We ran a calculation of effective masses (r2SCAN on HSE06+D3's structure, without spin-orbit coupling) on monoclinic Cl2HgO2Pb2 (#12) and found that its avg. m_h* is 1.02 m_e, its DOS effective mass of electrons m_de is 0.57 m_e, its effective electron mass m_n* in the direction of lowest mass is 0.39 m_e, its largest principal value of the conduction-band effective mass tensor is 1.06 m_e, its energy separation to the next conduction band at the CBM is 0.81 eV and its hole density-of-states effective mass is 0.99 m_e.
When a crystal of GeO2 with aluminum doping of 10^15.6 per cm³, thermally annealed at 700 °C following 1300 °C growth at anion share 1 under hydrogen at 10^0 bar is calculated with VASP (PBEsol with hybrid band edges) (remark: hydrogen from H2 or its compound with the anion, whichever gives it the lower chemical potential), the acceptor binding energy is 0.313 eV.
When tetragonal AlAsO4 (#109) is calculated with r2SCAN+rVV10, the mass density is 5.15 g/cm³, the energy relative to competing phases is 12 meV/atom and the cohesive energy of the solid is 5.26 eV per atom. Experiment gives AlAsO4 (trigonal, P3121) a density of 3.25 g/cm³ (298 K).
We ran r2SCAN on cristobalite-type AsBO4 (#82) and found that its net spin moment is 0.00 Bohr magnetons per atom.
We ran RPBE on the (10-12) surface plane of hexagonal Pt2SnY (#194) and found that its *CH3 adsorption energy ΔE from RPBE is 0.76 eV, its RPBE-calculated carbon adsorption energy ΔE_C* is 3.08 eV and its C adsorption energy minus CH3 adsorption energy (RPBE) is 2.32 eV.
When tetragonal Ni11Zr9 (#87) is calculated with r2SCAN, the mass density is 7.68 g/cm³, the energy relative to competing phases is 89 meV/atom, the cohesive energy of the solid is 5.48 eV per atom and the total density of states (TDOS) at E_F is 0.58 per eV per atom.
When tetragonal Ba2LiScSi2 (#115) is calculated with r2SCAN+rVV10, the net spin moment is 0.00 Bohr magnetons per atom.
We ran TASK on tetragonal CaCs2I4 (#139) and found that its computed energy difference ΔE_g between the smallest direct and fundamental band gaps in TASK is 0.14 eV.
We ran HSE06 on tetragonal F2LaOTl (#129) and found that its computed E_g^dir is 3.81 eV.
We ran r2SCAN on tetragonal NpO3 (#140) and found that its magnetic energy difference ΔE = E_other − E_FM (lowest-energy other order) is -22 meV per magnetic atom.
When a neutral O vacancy in double perovskite Sr2AlTaO6 (Fm-3m) (O-rich) is calculated with r2SCAN, the defect formation energy is 7.06 eV.
We ran r2SCAN+rVV10 on rhombohedral CsLuS2 (#166) and found that its E_f is -2.12 eV per atom.
When ZnO2 (Pa-3) is calculated with r2SCAN+rVV10, the mass density is 5.65 g/cm³, the energy relative to competing phases is 185 meV/atom and the cohesive energy of the solid is 3.41 eV per atom. As measured, it has a density of 5.5 g/cm³ (298 K).
When a solid solution of 40 mol% CuInSe2 in CuGaSe2, Li-doped at a level of 10^19 cm⁻³, after growth at 950 °C with anion share 1 and Cu share 1 is calculated with VASP (PBEsol), the decimal logarithm of the compensation charge density in cm⁻³ is 20.2 and the supersaturation expressed as a chemical potential difference is -0.735 eV.
When AlN: AlN with 2 Ge added, and 2 Al and 1 N removed, in charge state +1, structure 05bc81 is calculated with our DFT code (PBEsol), the energy change from the start is -1.16 eV.
When tetragonal Al2As2BaRh4 (#139) is calculated with r2SCAN, the E_f is -0.99 eV per atom.
When α-O8Pb3V2 is calculated with r2SCAN, the computed E_g^dir is 3.17 eV.
When Ge: germanium with 1 B, 1 Sn and 2 H added, and 3 Ge removed, in charge state −1, structure 7a9817 is calculated with our DFT code (PBEsol), the energy change from the start is -0.34 eV.
We ran r2SCAN on cubic Bi3InO6 (#206) and found that its E_f is -1.32 eV per atom.
We ran r2SCAN on tetragonal Cu3S4Sn and found that its mass density is 4.73 g/cm³, its energy relative to competing phases is -19 meV/atom, its cohesive energy of the solid is 3.78 eV per atom and its total density of states (TDOS) at E_F is 0.48 per eV per atom. Experiment gives Cu3S4Sn (I-42m) a density of 4.56 g/cm³ (kuramite, calculated from cell, X-ray).
When cubic K2La6Te7 (#225) is calculated with r2SCAN+rVV10, the average volume per atom is 36.4 Å³/atom.
We ran r2SCAN+rVV10 on the (100) surface plane of monoclinic CoIrNa2S4 (#12) (spin-unpolarized) and found that its γ_surf is 0.88 J/m².
When Yb3S2F4 (I4/mmm) is calculated with r2SCAN, the average volume per atom is 15.3 Å³/atom. In the lab, it shows a volume of 15.48 Å³/atom (diffraction).
We ran PBE on tetragonal Sb2V (#140) and found that its average volume per atom is 20.4 Å³/atom. As measured, it has a volume of 20.18 Å³/atom (293 K, diffraction).
We ran r2SCAN on KLi3O2 (C2/m) and found that its net spin moment is 0.00 Bohr magnetons per atom.
When GaAs doped with Ge to 2×10¹³ cm⁻³ at a strain of +0.4% is calculated with effective-mass theory with HSE06 parameters and dopant level (remark: the next with an even envelope), the energy separation to the next level is 17.2 meV.
When rhombohedral As2O8Pb3 (#166) is calculated with HSE06, the computed energy band gap is 4.27 eV.
We ran PET-MAD (on structures that it relaxed, not DFT) on the (001) surface plane of orthorhombic N2Sb3Th2Zn3 (#44) and found that its activation energy for dissociative chemisorption of NH3(g) (ML potential energies and geometries) is 1.14 eV and its ΔE‡(NH3* dissociation, MLIP//MLIP) is 2.05 eV.
When the (110) surface plane of tetragonal GeLaTe (#139) is calculated with r2SCAN+rVV10, the γ_surf is 0.19 J/m².
When orthorhombic NdS3Tm (#63) is calculated with r2SCAN, with faces that a learned potential relaxed and DFT didn't, the 5 nm particle formation energy from slabs optimized with a machine learning potential rather than DFT is -2.258 eV per atom.
We ran RPBE on the (11-20) surface plane of rhombohedral Ge2Ru5TiV2 (#160) (remark: on (11−20), nearest to V) and found that its final-state energy E_FS for N2 dissociation (adjacent fragments, RPBE) is -1.69 eV.
When a P-on-S substitution in monoclinic S2TeY2 (#15) is calculated with r2SCAN+rVV10, against HSE06's band edges, the donor level below the CBM is 1.51 eV, the dopant acceptor level above the valence band maximum is 0.78 eV and the trap depth of the deepest defect level, relative to the nearest band edge is 0.78 eV.